{"compound": "LiLuF4", "space_group": "I41/a", "method": "DFT (r2SCAN)", "cohesive energy [eV per atom]": 5.58}
{"compound": "spinel S₄Sc₂Zn", "method": "LAK", "lattice constant a [Å]": 10.584, "experiment": "a = 10.491 Å (powder XRD)"}
{"compound": "Cu3Au-type Pt₃Sc", "method": "B3LYP", "formation energy [eV/atom]": -1.21, "experiment": "formation enthalpy = -380 kJ/mol"}
{"compound": "lead hexaferrite", "space_group": "#194", "method": "DFT (r2SCAN)", "spin moment of Fe [μB]": 3.82, "spin moment of O [μB]": 0.42}
{"compound": "Pd3Si", "space_group": "Pnma", "method": "SCAN", "volume [Å³/atom]": 14.3}
{"compound": "orthorhombic CuFe₂S₃", "method": "r2SCAN+D3", "remark": "D3 may have made this false", "isotropic shear modulus [GPa]": 25.1, "isotropic Young's modulus [GPa]": 67.5, "isotropic Poisson's ratio": 0.345, "elastic constant C11 [GPa]": 116, "elastic constant C12 [GPa]": 49.3, "elastic constant C13 [GPa]": 51.0}
{"compound": "half-Heusler IrMnSn", "method": "r2SCANh", "remark": "in its own antiferromagnetic order", "net magnetic moment [μB/atom]": 0.00}
{"compound": "γ-copper(I) bromide", "method": "DFT (PBE)", "bulk modulus [GPa]": 43, "experiment": "bulk modulus = 36.6 GPa (powder, high-pressure neutron diffraction)"}